Computed values

formula; space group; case; lab value; theory; remark; result
LaScPd2Ga2; P-3m1, no. 164; -; -; MACE-MPA-0 (machine-learned potential); -; "shear modulus (VRH average) 24.37 GPa; E_VRH 65.99 GPa; stiffness matrix element C11 143.6 GPa; stiffness matrix element C12 81.94 GPa; stiffness matrix element C13 45.33 GPa; stiffness matrix element C33 86.69 GPa"
IrRhZnAl; F-43m, no. 216; under biaxial strain of -2.4% in the (110) plane; -; HSE06; -; calculated Eg 0.00 eV
Nb2Ru; P-3m1; -; -; PET-OMAD-S (machine-learned potential); without LO-TO splitting; top zone-centre optical mode 235 cm⁻¹
Heusler MnCo2Si; -; under biaxial strain of +1% in the (001) plane; -; PBEsol; -; min. optical phonon freq. at Γ (imag. as negative) 254.8 cm⁻¹
LiLuNiSn; F-43m, no. 216; under biaxial strain of -2% in the (001) plane; -; r2SCAN; -; "strain energy per atom 7.984 meV atom⁻¹; average in-plane stress (σxx + σyy)/2 (tensile > 0) -3.985 GPa"
tetragonal PbTiO3; -; [100], [001] shear strain component = +3.6%; -; r2SCAN; -; calculated direct band gap 2.934 eV
Pb3HgTe4; R3m, no. 160; -; -; r2SCAN; -; orientationally averaged effective hole mass (harmonic average) 0.450 m₀
MgSiO3; R32, no. 155; at p = 2 GPa; MgSiO3 (Pbca) at ambient pressure: volume = 10.43 Å³/atom (diffraction); SCAN; -; volume 8.5 Å^3/atom
TaW2MoCo2; Fmm2, no. 42; -; -; GAM; -; formation energy 0.08 eV atom⁻¹
Ca2MgSe3; Immm, no. 71; -; -; HSE06; -; "absorption edge at α = 10 μm⁻¹ 4.425 eV; reflectivity at 589 nm 16.82 %; refractive index at 589 nm 2.390; k (589 nm) 0.000; refractive index at 193 nm 2.567; k (193 nm) 1.538"
Hg4SSeTe2; I-42m, no. 121; uniaxial [110] strain of -2.4%; -; r2SCAN; -; volume 31.3 Å^3/atom
CaGeS2; Pm; -; -; r2SCAN; -; CBM effective mass 0.29 m₀
LiInAs; P-3m1, no. 164; -; -; r2SCAN; doubtful: the gap is so narrow that the bands may be inverted; CBM effective mass 0.06 m₀
Mg3Zn5S7Se; P3m1, no. 156; -; -; DD-r²SCANH; -; calculated direct band gap 3.654 eV
CsInC2S6; R-3, no. 148; -; -; r2SCAN; -; "min. optical phonon freq. at Γ (imag. as negative) 26.65 cm⁻¹; average electronic part of the relative permittivity 4.872; mean long-wavelength refractive index 2.207"
Co3Cu; P4/mmm, no. 123; -; -; HSE06; doubtful: the run may have ended in a false, metastable or unconverged electronic or spin state; min. optical phonon freq. at Γ (imag. as negative) -221.6 cm⁻¹